DFT results

tetragonal Ca1 O1 Rh1 (space group P4<sub>2</sub>/mmc, No. 131); r²SCAN; density 5.656 g/cm³; mean distance to the nearest neighbour 2.118 Å; lattice constant a 3.871 Å; lattice constant c 6.231 Å; mean distance from the O site to its 2 nearest neighbours 1.935 Å
GdMn5P3 (space group Cmcm); PBE+U; energy of formation -0.66 eV/atom
orthorhombic Ge1 Ni1 Si1 (space group Pnma, No. 62), on the lattice of GeRuSi; r²SCAN; mean distance to the nearest neighbour 2.380 Å; mean distance from the Ni site to its 10 nearest neighbours 2.673 Å
orthorhombic H1 Li1 Te1 (space group Pmc2<sub>1</sub>, No. 26), +2.25% biaxial strain in the (100) plane, other dimensions held; LAK (remark: doubtful); mean electron mass 0.55 m_e
rhombohedral Ag1 Al4 Gd1 Ge2 (space group R-3m, No. 166); r²SCAN; energy of formation -0.32 eV/atom
tetragonal Al1 La12 Zn3 (space group P4/mmm, No. 123); GGA-PBEsol; energy of formation -0.10 eV/atom
tetragonal Al4 Ni1 (space group I4/m, No. 87); OFR2; density of states within about 0.2 eV of the Fermi level 0.417 states/eV per atom
tetragonal Ag1 In1 Se2 (space group P4<sub>2</sub>/m, No. 84); vdW-DF2; theoretical band gap 2.13 eV; vs measured: Ag1 In1 Se2 (I-42d): band gap 1.2 eV (powder, optical band gap)
GeHgS2 (space group P3m1); PET-OMat-S (machine-learned potential); energy of formation -0.15 eV/atom
MnAuCoGe (space group F-43m); r²SCAN; volume 15.0 Å³/atom
tetragonal Ga6 Mg1 Sc1 (space group P4/mmm, No. 123); PET-OMat-S (machine-learned potential); volume 18.2 Å³/atom
monoclinic Mo1 Pt3 S8 (space group C2/m, No. 12); r2SCAN+rVV10 (remark: not the ground state); energy of formation -0.52 eV/atom
corundum-type V2O3 (space group R-3c), -1% biaxial strain in the (11-20) plane; GGA-PBEsol (remark: doubtful); energy relative to the unstrained cell 2.639 meV/atom; mean in-plane stress, positive in tension -4.200 GPa
orthorhombic ordered PbAs<sub>0.5</sub>P<sub>0.5</sub> (space group Amm2, No. 38); PET-MAD-S 1.6 (machine-learned potential); energy of formation 0.08 eV/atom
trigonal ordered Ga<sub>4.5</sub>In<sub>1.5</sub>N (space group P-3m1, No. 164); HSE; volume 18.6 Å³/atom
C4Br4S3 (space group P-1), at 3 GPa; PET-MAD-S 1.6+D3(BJ) (machine-learned potential); volume 19.4 Å³/atom
tetragonal Ge2 Mn2 Nb1 Zr1 (space group P4mm, No. 99), on the lattice of ZrNbV2Ge2; v2-sregTM; net moment 0.75 μB/atom
tetragonal Co1 Ru1 Si1 (space group P4/nmm, No. 129), +3% biaxial strain in the (001) plane; GGA-PBEsol (remark: doubtful); energy relative to the unstrained cell 22.10 meV/atom
tetragonal Al2 Co1 Fe1 (space group P4/mmm, No. 123); GGA-PBEsol (remark: doubtful); net moment 0.15 μB/atom
monoclinic Au2 Hg1 S3 Se1 Si1 (space group Cm, No. 8), on the lattice of Ag2HgSiS3Se; r²SCAN; bulk modulus 39 GPa
orthorhombic Ni5 Pt7 (space group Pmm2, No. 25), -2% biaxial strain in the (010) plane; r²SCAN (remark: doubtful); energy relative to the unstrained cell 13.42 meV/atom; mean in-plane stress, positive in tension -7.695 GPa
orthorhombic Cr1 Hf2 Mn1 Zr2 (space group Cmcm, No. 63), on the lattice of Zr2CrTi2Mn; GGA-PBEsol; elastic Debye temperature 252.4 K
cubic Cr1 Rh2 S4 (space group Fd-3m, No. 227); AM05; density of states within about 0.4 eV of the Fermi level 0.642 states/eV per atom; largest spin moment on one atom 2.848 μB
tetragonal Cd1 F4 Pb1 (space group P4/mmm, No. 123), at 15 GPa; M06-HF; theoretical band gap 11.81 eV